Simulation summary

- Na2TeI6 (P-31m), in the unit cell of Ag2TeI6: r2SCAN+D3(BJ) (remark: without LO-TO splitting) highest-frequency Γ mode without LO–TO splitting 193 cm⁻¹
- Sr2CaLaIr (P4/mmm): r2SCAN intrinsic resistivity at 300 K 29.0 uOhm cm
- In4AlP4As (I-4m2), at 1 GPa: r2SCAN atomic volume 24.8 A^3/atom
- CaO2 (Immm): vdW-DF2 atomic volume 13.6 A^3/atom
- Cd5SnS4Se2 (P-3m1): SOGGA elastic stiffness c44 38.80 GPa, Poisson's ratio (Hill) 0.315, longitudinal wave velocity of the polycrystalline aggregate 4.375 km/s, aggregate shear-wave velocity VS 2.276 km/s, elastic-constant Debye temperature TD 275.2 K
- ordered Cs1.5Rb0.5Te (P-4m2): vdW-DF3-opt1 lowest zone-centre optic mode frequency (negative when imaginary) 36.62 cm⁻¹
- Zn3BeN2O (P4/mmm): MS1 (remark: doubtful: the cell isn't fully relaxed) atomic volume 10.3 A^3/atom
- Mg2Cd3ZnO6 (C2): PBEsol+D3(BJ)+U atomic volume 16.4 A^3/atom
- Na3UO4 (I4/mmm): r2SCAN atomic volume 13.2 A^3/atom
- Al2O3 (R3m): PBEsol (remark: without LO-TO splitting) highest-frequency Γ mode without LO–TO splitting 847 cm⁻¹ [experimental value: Al2O3 (corundum, R-3c): highest zone-centre phonon 751 cm⁻¹ (ceramic, Raman backscattering)]
- Ta2Zr5 (I4/mmm): HSE06 atomic volume 21.9 A^3/atom
- LiVO3 (Cm): r2SCAN static dielectric constant ε0 5.3 [experimental value: LiVO3 (C2/c): static permittivity 20 (single crystal, along Z)]
- ordered LiBa0.25Sr0.75P (C2/m): LDA orientationally averaged effective hole mass (harmonic average) 0.238 m₀, G_VRH 38.47 GPa, E_VRH 91.99 GPa, maximum phonon frequency at Γ (simulation cell) 430.0 cm⁻¹, mixing energy relative to LiBaP and LiSrP in the P63/mmc structure 6.050 meV atom⁻¹, Poisson's ratio (Hill) 0.196
- Mg2Zn3Te5 (R3m): r2SCAN+D3(BJ) (remark: doubtful: it includes the strain energy of another functional's geometry) formation energy from the elements -0.71 eV/atom
- Cu2HgSnTe2Se2 (Fmm2): MACE-MPA-0 (machine-learned potential) G_VRH 15.03 GPa, E_VRH 40.46 GPa, maximum phonon frequency at Γ (simulation cell) 182.9 cm⁻¹, mixing energy relative to Cu2HgSnTe4 and Cu2HgSnSe4 in the I-42m structure 9.041 meV atom⁻¹, Poisson's ratio (Hill) 0.346, longitudinal wave velocity of the polycrystalline aggregate 3.192 km/s
- Ti2N2O (I4/mmm): SevenNet-l3i5 (machine-learned potential) (remark: without LO-TO splitting) highest-frequency Γ mode without LO–TO splitting 693 cm⁻¹
- Hf2InC (R-3m): TM near-Fermi-level density of states (DOS, window half-width ≈ 0.2 eV) 0.226 states/eV per atom, mean carrier speed at the Fermi energy 6.446 10⁵ m/s
- 8H-ZnS: HISS+SOC computed energy band gap 3.91 eV [experimental value: band gap 3.83 eV (8H)]
- ZnSb2Te (R3m): PET-OMAD-S+D3(BJ) (machine-learned potential) G_VRH 22.44 GPa, E_VRH 57.32 GPa, elastic stiffness c11 69.96 GPa, elastic stiffness c12 31.35 GPa, elastic stiffness c13 25.65 GPa, elastic stiffness c33 81.46 GPa
- Al5Zn (P-6m2): r2SCAN near-Fermi-level density of states (DOS, window half-width ≈ 0.2 eV) 0.347 states/eV per atom, directionally averaged bare plasma frequency 10.00 eV, Drude plasma frequency for light polarized in the basal plane 9.835 eV, bare c-axis plasma frequency ωp,c 10.33 eV, bulk resistivity × MFP, directional mean 6.701 10⁻¹⁶ Ω m², (ρλ)_ab 6.707 10⁻¹⁶ Ω m²
- SrCu4Ag (R3m): HSE06 formation energy from the elements 0.03 eV/atom
- H2AlCl5 (P1): HSE06+D3 computed energy band gap 6.86 eV
- SrCaCdTeO6 (Cm): r2SCAN (remark: without LO-TO splitting) highest-frequency Γ mode without LO–TO splitting 725 cm⁻¹
- perovskite Ti3AlC, (001)-plane biaxial strain: -1.2%: r2SCAN lowest zone-centre optic mode frequency (negative when imaginary) 221.6 cm⁻¹
- In2GaAl2Sb5 (R3m), at 1 GPa: GAM (remark: without LO-TO splitting) highest-frequency Γ mode without LO–TO splitting 303 cm⁻¹
- ordered Ga0.75Al0.25P0.75Sb0.25 (R3m): r2SCAN atomic volume 22.3 A^3/atom
- Hg2Br3I (Cm): SevenNet-l3i5+D3(BJ) (machine-learned potential) atomic volume 33.4 A^3/atom
- CuAlF4 (I-4): HSE06 (remark: doubtful: it relaxed to a cell whose proportions differ from the given one's by over 8%) computed energy band gap 3.18 eV
- BeHgGe2As4 (I-42m): r2SCAN formation energy from the elements -0.09 eV/atom
- SrTiCl6 (R-3m): r2SCAN effective mass of electrons 3.13 m₀
- SrCO3 (R3m), -1.5% axial strain in the [0001] direction: HSE06 lattice parameter along the a axis 5.150 Å, length of lattice vector c 8.488 Å, mass density 3.771 g/cm³, mean nearest-neighbour (NN) spacing 1.537 Å, d_min(Sr–first shell) 2.550 Å, longest Sr–neighbour distance in the first coordination sphere 2.742 Å [experimental value: unstrained SrCO3 (strontianite, Pnma): density 3.7 g/cm³ (298 K)]
- Li2CdSiSeS2Te (P1): HSE06 computed energy band gap 2.62 eV